Calculations on CdHg3S3Te (space group Pmm2) with PET-OMat-S (machine-learned potential) yield a formation energy per atom of -0.05 eV per atom.

Calculations on BaRu2P2 (space group I4/mmm) with revPBE yield an electronic density of states near the Fermi level (within about 0.2 eV) of 0.346 states/eV per atom.

With DFT (PBEsol), we obtain for FePt₄Ni₃ (space group #99) a magnetic moment per atom of 0.80 μ_B/atom.

Calculations on VReS2Te2 (space group P-6m2) (+1.5% biaxial strain in the (0001) plane) with PBE+D3(BJ) yield an electronic density of states near the Fermi level (within about 0.2 eV) of 0.600 states/eV per atom, a strain-induced change in total energy of 4.730 meV atom⁻¹ and a direction-averaged in-plane stress σ_ip (positive for tension) of 2.664 GPa.

With hybrid DFT (HSE06), we obtain for Li2IBr (space group P4/mmm) a calculated band gap of 5.48 eV.

With RPBE, we obtain for AuCu2SbO4 (space group P2/m) an electronic density of states near the Fermi level (within about 0.2 eV) of 0.562 states/eV per atom.

Calculations on As₄SeS (space group #7) (at 2 GPa) with rev-vdW-DF2 yield a calculated band gap of 0.00 eV.

Calculations on VWC₂ (space group #25) (-4.5% (001) biaxial strain, out-of-plane dimension fixed) with DFT (r2SCAN) yield an average nearest-neighbor distance of 2.077 Å, a minimum first-shell distance around W of 2.116 Å and a longest center-to-vertex distance in the W coordination polyhedron of 2.129 Å.

Calculations on lanthanum yttrium oxide (space group #156) with DFT (PBE) yield a formation energy per atom of -3.47 eV per atom.

Calculations on PbHgTe₂ (space group #166) with WC yield an electronic density of states near the Fermi level (within about 0.2 eV) of 0.355 states/eV per atom and an average electron speed at the Fermi level of 6.444 10⁵ m/s.

With PET-OMat-S+D3(BJ) (machine-learned potential), we obtain for alpha-gallium trifluoride a bulk modulus B of 42 GPa. As measured, it has a bulk modulus of 28 GPa (powder, angle-dispersive X-ray diffraction up to 10 GPa).

Calculations on SnGe₇ (space group #160) with MACE-MPA-0 (machine-learned potential) yield an atomic volume of 24.8 Å3/atom.